Computed values

AlB2-type hafnium diboride, neutral B vacancy (V<sub>B</sub>), 24-atom supercell
functional: PBEsol
density of states within about 0.4 eV of the Fermi energy: 0.239 states/eV per atom

3R-TaS2 [R3m]
functional: PET-MAD-S 1.6 (machine-learned potential)
remark: doubtful: it includes the strain energy of another functional's geometry
formation enthalpy: -1.2 eV per atom
experimental value: TaS2 (phase not stated): formation enthalpy -354 kJ/mol, or -1.223 eV/atom (298.15 K)

orthorhombic PdNiGeSi [Pmm2], (110) surface, slab thickness = 9.3 Å
functional: PBEsol
density of states within about 0.2 eV of the Fermi energy: 0.275 states/eV per atom

anatase TiO2 [I41/amd]
functional: HSE06
theoretical E<sub>gap</sub>: 3.6 eV
experimental value: band gap 3.26 eV (anatase, powder, 300 K, UV-VIS-NIR reflection spectroscopy)

Li3CrO4 [Pmn21], neutral O vacancy (site 3 of 3), 32-atom cell
functional: PBEsol
largest host-atom relaxation distance: 0.617 Å

monoclinic Mg<sub>2</sub>MnB<sub>6</sub> [C2/m], (001) surface, slab thickness = 18.4 Å
functional: PBEsol
density of states within about 0.2 eV of the Fermi energy: 0.319 states/eV per atom
near-E<sub>F</sub> spin polarization: 3.83 %
largest on-site spin moment: 2.384 μB

δ-tungsten mononitride [P-6m2], (11-20) surface, slab thickness = 14.4 Å
functional: PBE
surface energy γ: 1.7 J m⁻²

monoclinic Ge<sub>9</sub>SnSi<sub>2</sub> [Cm]
functional: r2SCAN
theoretical E<sub>gap</sub>: 0.0 eV

HfSSe [P-3m1], sheet, 4 layers
functional: LDA
cleavage energy E<sub>cl</sub>: 0.2 J m⁻²

tetragonal HfTiZr<sub>2</sub>O<sub>8</sub> [I-42m], neutral O vacancy (V<sub>O</sub>) (3-fold site), 24-atom supercell, referenced to the pure elements
functional: r2SCAN
energy of formation: 6.2 eV

niobium(IV) sulfide, isolated sheet
functional: PBE
density of states within about 0.4 eV of the Fermi energy: 0.522 states/eV per atom

rhombohedral ZnGeBr<sub>6</sub> [R3], isolated sheet, 3 layers thick
functional: PBEsol+D3
remark: doubtful
ionisation energy: 6.8 eV

InGaZnO4 [R3m], Sn substituting for Ga, 1 in 4
functional: RPBE
remark: doubtful: it includes the strain energy of another functional's geometry
substitution energy: 1.6 eV

tetragonal carborundum [I-4m2], P dopant on a C site (P<sub>C</sub>), +1% biaxial strain in the (001) plane, 1/16 doping
functional: LDA
remark: doubtful: it includes the strain energy of another functional's geometry
substitution energy: 1.6 eV

WTiC2, (11-20) film, about 8 Å thick ({110} on the underlying cubic axes), with Hf for the outermost Ti
functional: SCAN
density of states within about 0.2 eV of the Fermi energy: 0.433 states/eV per atom

monoclinic CdBiS<sub>2</sub>Br [C2/m], (100) surface, slab thickness = 13.3 Å
functional: PBEsol
remark: doubtful: it includes the strain energy of another functional's geometry
surface energy γ: 0.5 J m⁻²

AlGaSb2 [P-4m2]
functional: PBE
remark: doubtful: it includes the strain energy of another functional's geometry
mixing energy relative to GaSb and AlSb in the F-43m structure: 3.103 meV atom⁻¹

hexagonal Ga<sub>2</sub>TeSe [P6<sub>3</sub>mc], isolated sheet, 3 layers thick
functional: r²SCAN+D3(BJ)
remark: doubtful
effective mass of electrons: 0.16 m0

cubic ScAu<sub>2</sub>In [Fm-3m], (110) surface, slab thickness = 7.1 Å
functional: PBEsol
remark: doubtful
density of states within about 0.2 eV of the Fermi energy: 0.640 states/eV per atom

monoclinic Li<sub>3</sub>Zn<sub>2</sub>SbO<sub>6</sub> [C2/m], (010) surface, slab thickness = 4.6 Å
functional: PBE
average nearest-neighbor distance ⟨d<sub>NN</sub>⟩: 1.965 Å
vertical distance between the film's topmost and bottommost nuclei: 2.821 Å
minimum atomic pair distance r<sub>min</sub>: 1.928 Å

rhombohedral Li<sub>2</sub>Si [R-3m]
functional: r2SCAN
lattice parameter a: 4.334 Å
cell parameter along the c axis: 18.45 Å

monoclinic SiCO<sub>4</sub> [Cc], (010) surface, slab thickness = 3.9 Å
functional: PBE
surface energy γ: 0.4 J m⁻²

hexagonal tantalum(IV) selenide [P6<sub>3</sub>/mmc], isolated sheet, 5 layers thick
functional: optB88-vdW
density of states within about 0.2 eV of the Fermi energy: 0.832 states/eV per atom

Ru2Ni [P-3m1]
functional: PBEsol
density of states within about 0.4 eV of the Fermi energy: 1.299 states/eV per atom